DFT (r2SCAN) run on Ti4InSiC2 (P-6m2) finished: B_0 = 153 GPa
DFT-PBEsol run on KScTe2 (R-3m), cell parameters taken from RbScTe2 finished: B_0 = 26 GPa
hybrid DFT (HSE06) run on Sc2Rh4SnGe (P4/nmm) finished: B_0 = 182 GPa
DFT-PBEsol run on WTlCl6 (F-43m) finished: B_0 = 13 GPa
PET-OMat-S (machine-learned potential) run on GaAlPSb (Pmc2_1), cell parameters taken from GaAlAsSb finished: B_0 = 43 GPa
PET-MAD-S 1.6 (machine-learned potential) run on NaTaF6 (P42/mcm) finished: B_0 = 32 GPa [experimental value: NaTaF6 (Fm-3m): bulk modulus 14.47 GPa (high-pressure powder diffraction)]
DFT-PBEsol run on CdAl2C (P6_3/mmc), cell parameters taken from GaAl2C finished: B_0 = 137 GPa
PET-OMAD-S (machine-learned potential) run on Pt4In3Sn (Fmmm), cell parameters taken from Pt4In3Ga (remark: doubtful: this method may have relaxed the cell to another structure than the given one) finished: B_0 = 189 GPa
SevenNet-l3i5 (machine-learned potential) run on Na2AlBO4 (I-4) finished: B_0 = 100 GPa
DFT-PBEsol run on Cu2AlInO4 (R-3m) finished: B_0 = 152 GPa
DFT (r2SCAN) run on RhCd3Cu4 (I4/mmm) finished: B_0 = 120 GPa
EAM (force field) run on Co2AgPd (P2_1/m) finished: B_0 = 165 GPa
DFT (r2SCAN) run on chalcopyrite copper gallium sulfide (I-42d) finished: B_0 = 86 GPa [experimental value: bulk modulus 94 GPa (chalcopyrite)]
DFT (r2SCAN) run on Mo3Rh2Ni (P-6m2) finished: B_0 = 267 GPa
MACE-MPA-0 (machine-learned potential) run on YNbN2 (P3m1), P3m1 ordered phase, 12% dissimilar pairs finished: B_0 = 230 GPa
hybrid DFT (HSE06) run on SrMnAs (P4/nmm), at 4.5 GPa (remark: doubtful: it relaxed to a cell whose proportions differ from the given one's by over 8%) finished: B_0 = 61 GPa